Computed values

cubic CoTi(110) in No. 221, 4.2 Å film
functional: RPBE
remark: doubtful
work function: 3.51 eV

Co4Pd3, (100) film, about 10 Å thick ({211} on the underlying cubic axes), with Pt for the outermost Pd
functional: DFT (PBEsol)
work function: 5.28 eV

Zr2Sn2S5Se3 in Pm, sheet, 2 layers
functional: PBE+D3(BJ)
remark: doubtful
work function: 6.01 eV

L10 NiPd(110), 3.8 Å film
functional: r2SCAN meta-GGA
work function: 4.97 eV

orthorhombic Ti$_{2}$HgSn(110) in No. 47, 4.8 Å film
functional: DFT-LDA
work function: 4.55 eV

WSiGe in Pmmn, (010) surface, 16.0 Å film
functional: DFT-LDA
work function: 4.68 eV

tetragonal SrSbSe$_{2}$F in No. 129, 2D sheet, 2 layers
functional: PBEsol+D3(BJ)
work function: 4.99 eV

Ru2Al3, (001) film, about 14 Å thick
functional: rSCAN
work function: 3.36 eV

BiSbTe$_{3}$, Cd-for-Sb substitution in a sheet, 1 in 4
functional: DFT (PBEsol)
remark: doubtful
work function: 5.15 eV

trigonal ZrV$_{2}$CN$_{2}$(11-20) in No. 156, 9.1 Å film
functional: r2SCAN meta-GGA
work function: 3.26 eV

B1 ZrN(110), 9.6 Å film
functional: WC
work function: 2.65 eV
observed: ZrN (Fm-3m): work function = 3.9 eV

orthorhombic FeCoNi(010) in No. 44, 7.0 Å film
functional: DFT (PBEsol)
work function: 4.75 eV

rhombohedral In$_{3}$Te$_{4}$ in No. 166, 2D sheet, 2 layers
functional: PBE+D3(BJ)
work function: 4.95 eV

monoclinic Ag$_{3}$SnP$_{7}$(010) in No. 11, 5.5 Å film
functional: DFT (PBEsol)
work function: 5.31 eV

B2 PdCu in Pm-3m, (110) surface, 18.8 Å film
functional: r2SCAN meta-GGA
work function: 5.04 eV

PbSnTe2, (110) film, about 10 Å thick ({100} on the underlying cubic axes), with Pt for the outermost Sn
functional: DFT-LDA
work function: 4.95 eV

orthorhombic ZrTiSi$_{2}$(100) in No. 31, 7.4 Å film
functional: DFT (PBEsol)
work function: 3.78 eV

graphite (C) in P63/mmc, sheet, 2 layers
functional: HSE06 hybrid DFT
remark: doubtful
work function: 4.34 eV
observed: C (graphene monolayer, P63/mmc): work function = 4.4 eV (monolayer, UPS)

rhombohedral Zr$_{3}$NbC$_{4}$(11-20) in No. 166, 6.6 Å film
functional: DFT-LDA
work function: 3.22 eV

Zr4CoAu in I422, (100) surface, 10.0 Å film
functional: DFT (PBE)
work function: 3.13 eV

LiC6 in P6/mmm, (10-10) surface, 3.7 Å film
functional: DFT (PBEsol)
work function: 6.23 eV

Ga-I(001), 7.0 Å film
functional: DFT (PBE)
work function: 4.12 eV
observed: Ga (Cmce): work function = 4.2 eV

tetragonal NbWC$_{2}$(110) in No. 123, 6.6 Å film
functional: optB86b-vdW
work function: 4.25 eV

tetragonal Ti$_{2}$VC$_{2}$N(110) in No. 107, 4.2 Å film
functional: revPBE
work function: 3.21 eV

orthorhombic Ta$_{3}$CN$_{2}$(010) in No. 38, 13.7 Å film
functional: DFT (PBEsol)
work function: 4.46 eV

CdO, (110)-oriented film, about 14 Å thick, with Cu for the outermost Cd
functional: PBE+D2
work function: 5.47 eV

Hf2ZrC3 in Immm, (001) surface, 19.5 Å film
functional: r2SCAN meta-GGA
work function: 3.54 eV

VO$_{2}$(R), (001) face, 5.7 Å film
functional: DFT (PBE)
work function: 4.87 eV
observed: VO2 (P21/c): work function = 4.81 eV

HfZrS$_{2}$Te$_{2}$, 2D sheet
functional: r2SCAN meta-GGA
work function: 5.06 eV

MoGe2, (001) film, about 8 Å thick, with Al for the outermost Ge
functional: r2SCAN meta-GGA
work function: 3.37 eV

Ga$_{2}$SeS, neutral S antisite on the Ga site (next to 1 Ga and 3 Se) in a sheet, 36-atom cell
functional: DFT (PBEsol)
remark: doubtful
work function: 5.72 eV

rhombohedral InGaTe$_{2}$(11-20) in No. 166, 8.5 Å film
functional: r2SCAN meta-GGA
work function: 4.73 eV